When InP (P63mc) is measured, the electron mass is 0.078 m_e (nanostructure, along c, magneto-photoluminescence up to 29 T). wurtzite InP [P63mc] was studied in GGA-PBE, where its average electron effective mass equals 0.04 mₑ. A sheet of PbSnO2 (+1% uniaxial strain in its plane, at right angles to a shortest lattice vector) was studied in optB88-vdW (remark: doubtful: the result may have an error that comes from the set-up or the analysis), where its average electron effective mass equals 0.55 mₑ.